Computed values

scandium niobium oxide (ScNbO4) (space group P2_1), on the lattice of AlNbO4 by PBEsol → theoretical band-gap energy 2.96 eV; vs experiment: unstrained ScNbO4 (monoclinic wolframite-type, P2/c): band gap 4.8 eV (powder, UV-vis diffuse reflectance)
SnSiO4 (space group P21/c), +2% uniaxial strain along [100] by rigid-ion Morse (force field) → energy relative to the unstrained structure 4.063 meV per atom, stress along the uniaxial loading direction (positive for tension) 6.395 GPa
AsB3O6 (space group C2) by LDA → theoretical minimum direct band gap 4.947 eV
CO2 (space group Cc) by PBE → density 3.005 g/cc, average nearest-neighbor distance 1.394 Å, a-axis lattice constant 4.088 Å, unit-cell parameter b 7.021 Å, c lattice constant 6.781 Å, angle between the a and c axes of the conventional cell 91.45 degrees; vs experiment: CO2 (solid, Pa-3): density 1.53 g/cm³
Cs2N2SeZn3 (space group P6/mmm) by LDA → atomic volume 27.3 Å³/atom
mercury zinc telluride (HgZnTe2) (space group P-4m2), -2.25% uniaxial strain along [110], other dimensions held by PBEsol → energy relative to the unstrained structure 3.186 meV per atom, stress along the uniaxial loading direction (positive for tension) -1.418 GPa
gamma-CMo (space group P-6m2) by LDA (VWN) → density of states within about 0.2 eV of the Fermi energy 0.209 states/eV per atom, mean magnitude of the group velocity on the Fermi surface 5.720 10⁵ m/s
NbSSe (space group P3m1), +1.6% biaxial strain in the (0001) plane by GFN1-xTB (tight binding) → density of states within about 0.4 eV of the Fermi energy 1.046 states/eV per atom, energy relative to the unstrained structure 3.525 meV per atom, average in-plane stress (tensile positive) 1.866 GPa
lithium iron zinc arsenide (LiFe2ZnAs2) (space group P4mm), +2% uniaxial strain along [001], other dimensions held by PBE (remark: without LO-TO splitting) → highest optical phonon frequency at Γ 369 cm-1
Mn2GaAlGe2 (space group P4mm), -2.4% biaxial strain in the (110) plane, other dimensions held by PBE → N(E_F) 0.659 states/eV per atom, spin polarisation of the electronic states near the Fermi level -71.90 %, largest on-site spin moment 1.763 μB
ScAl3C3 (space group P63/mmc) by PBE → enthalpy of formation -0.41 eV atom⁻¹
gallium aluminum arsenide (GaAl4As5) (space group R3m), +2.4% uniaxial strain along [0001] by GFN1-xTB (tight binding) → atomic volume 22.4 Å³/atom
cobalt arsenide (CoAs) (space group P6_3mc) by PBEsol → net magnetization 0.14 μ_B/atom
BiSc5Se2Te7, free-standing 2D crystal by LAK → average electron effective mass 0.62 m_e
cubic antiperovskite Ca3NP by LDA → frequency of the lowest Γ-point optical mode (negative values denote imaginary frequencies) 102.8 cm-1
InGaN2 (space group P3m1), +2% biaxial strain in the (0001) plane, other dimensions held by SevenNet-l3i5 (machine-learned potential) → frequency of the lowest Γ-point optical mode (negative values denote imaginary frequencies) 110.6 cm-1
iron indium oxide (Fe2InO4) (space group R-3m), +1.5% biaxial strain in the (0001) plane by PBEsol → net magnetization 1.29 μ_B/atom
gallium aluminum nitride (GaAl2N3) (space group Cm), +3% uniaxial strain along [100] by PBEsol → theoretical minimum direct band gap 2.870 eV; vs experiment: GaAl2N3 (alloy, P63mc): band gap 4.87 eV (film, optical transmittance and reflectance)
rubidium platinum sulfide (Rb2PtS2) (space group Immm), -1.5% biaxial strain in the (001) plane by PBE → a-axis lattice constant 3.633 Å, unit-cell parameter b 7.265 Å, c lattice constant 10.10 Å, density 5.359 g/cc, average nearest-neighbor distance 2.785 Å, d_min(S–first shell) 2.380 Å; vs experiment: Rb2PtS2 (Immm): a = 3.64, b = 7.33, c = 9.87 Å (diffraction, on the paper's own axes)
Zr3CN (space group R3c) by PET-OMat-S (machine-learned potential) → atomic volume 15.0 Å³/atom
lithium arsenide (Li3As) (space group Fm-3m) by PBEsol → theoretical minimum direct band gap 2.358 eV
copper tantalum oxide (CuTaO3) (space group R-3c), at 6 GPa by PBEsol (remark: doubtful) → c lattice constant 14.03 Å
ruthenium palladium nickel silicide (Ru6PdNiSi4) (space group Pm) by MACE-MPA-0 (machine-learned potential) → frequency of the lowest Γ-point optical mode (negative values denote imaginary frequencies) 99.09 cm-1
CaZn2BiSb (space group Pmmm) by LAK → density of states within about 0.2 eV of the Fermi energy 0.341 states/eV per atom
Li2MgZrO4 (space group I-4m2), +1.6% uniaxial strain along [001] by GLLB-SC → theoretical band-gap energy 6.11 eV
lanthanum aluminum tantalum sulfide (LaAlTa2S8) (space group Cm), -3% biaxial strain in the (001) plane, other dimensions held by PBE → average nearest-neighbor distance 2.323 Å, d_min(La–first shell) 2.847 Å, distance from lanthanum to the furthest atom in its first coordination sphere 3.028 Å
Hf3S7SeZr (space group Cm) by PBE+D3(BJ) (remark: doubtful) → average electron effective mass 0.50 m_e
MnO (space group R-3m) by PBEsol+U → atomic volume 11.0 Å³/atom; vs experiment: MnO (Fm-3m): volume 10.99 Å³/atom (diffraction)
zinc lead chloride (ZnPbCl6) (space group R-3) by MACE-MPA-0 (machine-learned potential) → atomic volume 26.2 Å³/atom
BaSrZr2O6 (space group Amm2) by PBEsol → atomic volume 14.4 Å³/atom
BrINi (space group R3m), +1% biaxial strain in the (0001) plane by rev-vdW-DF2 → atomic volume 25.8 Å³/atom
aluminum indium antimonide (Al5InSb6) (space group P31m), -2% biaxial strain in the (0001) plane by PBE → atomic volume 30.3 Å³/atom